compound, symmetry, case, method, VBM depth below vacuum [eV], lab value
PbS, -, 2D sheet, WC, 4.22, -
1T-HfS2, P-3m1, "sheet, 1 layer", DFT (LDA), 6.49, -
AlSb, F-43m, "(110) surface, 10.9 Å film", DFT-HSE06, 5.27, ionisation energy 5.22 eV ((110) face)
SnS2, I-42d, "(110) surface, 6.5 Å film", PBE0@PBE, 7.74, "SnS2 (P-3m1): ionisation energy 6.44 eV (single crystal, 300 K, slight surface contamination, possible band bending, XPS)"